[PBE] trigonal SnTiSe [P3m1, #156], on the lattice of TiSnS: theoretical energy band gap = 0.0 eV
[LDA] orthorhombic Ti2LuCsO6 [Amm2, #38]: theoretical energy band gap = 2.4 eV
[revPBE] rhombohedral sodium niobium oxide (NaNbO3) [R3m, #160]: theoretical energy band gap = 2.3 eV [measured: NaNbO3 (perovskite, Pbcm): band gap = 3.3 eV]
[revPBE+D3(BJ)] wurtzite ZnTe [P63mc]: theoretical energy band gap = 1.4 eV [measured: ZnTe (P63mc): band gap = 2.3 eV (nanostructure, micro-photoluminescence of single nanowires at room temperature)]
[RPBE] monoclinic Zn4SSe2Te [C2/m, #12]: theoretical energy band gap = 0.0 eV
[PBEsol] Cu3SbSe4 [I-42m], +1.5% shear strain between [110] and [001]: theoretical energy band gap = 0.0 eV [measured: unstrained Cu3SbSe4 (I-42m): band gap = 0.31 eV (298 K)]
[HSEsol] W2TeO9 [Cmmm]: theoretical energy band gap = 1.7 eV
[HSE06@PBE] monoclinic ZnPbSe2 [Cm, #8]: theoretical energy band gap = 1.0 eV
[PBEsol] tetragonal lithium indium oxide: theoretical energy band gap = 1.9 eV [measured: optical gap = 4.0 eV (from a Tauc plot, at an unstated temperature, by diffuse reflectance, on a powder)]
[PBE] monoclinic Sn2Ni3Ag2 [Cm, #8], -3% biaxial strain in the (010) plane: theoretical energy band gap = 0.0 eV
[GW (G0W0 from PBE)] CSi3O8 [Cmmm]: theoretical energy band gap = 4.1 eV
[HSE06@PBE] monoclinic Al4GaInN6 [Cm, #8]: theoretical energy band gap = 3.6 eV